DFT results

H–Si(NH)–O–Si(O)–OCH₃ dimer configuration (ε = +2%) by DFT-PBE => strain plus steric repulsion energy 1.19 eV per dimer, electron removal energy 3.94 eV
HgWO4 (C2/c) by r2SCAN+rVV10 => formation energy from the elements -1.74 eV atom⁻¹ [experiment: formation enthalpy = -937 kJ/mol (298 K)]
cubic Ac₂BiTe (Fd-3m) by DFT-r2SCAN => mass density 8.32 g/cm³, formation energy ΔEcp relative to the most competing phases -2 meV/atom, cohesive energy 4.46 eV atom⁻¹, density of states at the Fermi level 0.42 per eV per atom
orthorhombic Tl₃SeBr (Cmc2₁) by DFT-r2SCAN => mass density 7.18 g/cm³, formation energy ΔEcp relative to the most competing phases 73 meV/atom, cohesive energy 2.62 eV atom⁻¹
Gd2Cu3 (I4/mmm) by DFT-r2SCAN => atomic volume 19.1 A^3/atom
WS₂ with 10^20.7 tantalum dopant atoms per cubic centimetre, synthesized at 1100 °C with the anion share set to 0.65 by VASP (PBEsol) => log10 of the hole concentration in cm⁻³ 20.70, supersaturation in energy terms -0.230 eV
trigonal BaSrAlGe (P3m1) by r2SCAN+rVV10 => atomic volume 36.7 A^3/atom
(Mg, O)-codoped AlN (10^17.9 and 10^18.5 cm⁻³, respectively) grown at 900 °C with anion share 1 under a hydrogen partial pressure of 10^0 bar and post-annealed at 850 °C by VASP (PBEsol) (remark: hydrogen from H2 or its compound with the anion, whichever gives it the lower chemical potential) => acceptor level above the valence band maximum 0.253 eV
monoclinic Rh₃CuSn₂ (C2/m) by DFT-r2SCAN => atomic volume 15.4 A^3/atom
triclinic KBaScGe₂O₇ (P-1) by DFT-r2SCAN => atomic volume 14.8 A^3/atom
β-TaON (P2₁/c) by DFT-r2SCAN => atomic volume 10.7 A^3/atom [experiment: volume = 10.66 Å³/atom (diffraction)]
orthorhombic Rb₂Pd(NO₂)₂Cl₂ (Cmce) by DFT-HSE06 => computed smallest direct band-gap energy Eg,dir 3.67 eV, mass density 3.04 g/cm³, formation energy ΔEcp relative to the most competing phases 58 meV/atom
Cu₂O with 10^18.5 lithium dopant atoms per cubic centimetre, synthesized at 1100 °C with the anion share set to 1 by our DFT code (r2SCAN) => acceptor level above the valence band maximum 0.145 eV
Lu4Mg8H (Cm), no spin by DFT-r2SCAN => mass density 4.99 g/cm³, cohesive energy 2.65 eV atom⁻¹, density of states at the Fermi level 0.74 per eV per atom
triclinic Cs₃GdO₃ (P-1), native O interstitial by DFT-r2SCAN => binding energy for single-O insertion 0.82 eV, volume change on inserting one O atom 7.6 Å³, change in total magnetization of the cell upon insertion of one O atom 0.00 μB
monoclinic K₂Si₄O₉ (C2) by DFT-r2SCAN => formation energy from the elements -2.84 eV atom⁻¹ [experiment: K2Si4O9 (phase not stated): formation enthalpy = -4315.8 kJ/mol (298 K)]
AgBiSCl2 (Cmcm) by vdW-DF3-opt2 => mass density 5.85 g/cm³, formation energy ΔEcp relative to the most competing phases -33 meV/atom
rhombohedral Pr₃ZnPO₄ (R-3m) by DFT-r2SCAN => area-weighted mean surface energy from the Wulff construction 0.69 J/m², Wulff area ratio A_{hkl}/A_total for the dominant form 66 %, flatness of the equilibrium crystal habit 1.55, elongation of the Wulff shape 1, Wadell sphericity of the Wulff polyhedron 0.82, nanoparticle formation energy (size 5 nm) -2.748 eV atom⁻¹
TbRhSb (Pnma) by DFT-r2SCAN (remark: 4f moments left out) => net magnetization 0.00 μ_B/atom
GaAs with 10^19.72 beryllium dopant atoms per cubic centimetre, synthesized at 1000 °C with the anion share set to 0.7 by VASP (PBEsol with hybrid band edges) => log10 of the hole concentration in cm⁻³ 19.71, log₁₀(compensating charge density/cm⁻³) 17.86, supersaturation in energy terms -0.400 eV
TaW (B2) at W richness 0.2 by Quantum ESPRESSO (PBE, unrelaxed) => percentage of exposed {100} facets 17.9 %, average work function 4.62 eV
tetragonal HgInAsSe (P-4m2) by DFT-PBE => mass density 6.40 g/cm³, cohesive energy 2.22 eV atom⁻¹, density of states at the Fermi level 0.12 per eV per atom
cubic Na₂O (Fm-3m) by DFT-r2SCAN => K0 53 GPa [experiment: bulk modulus = 55.6 GPa (synchrotron powder X-ray diffraction in a diamond anvil cell)]
BaAgBi (P63/mmc) by r2SCAN+rVV10 => net magnetization 0.00 μ_B/atom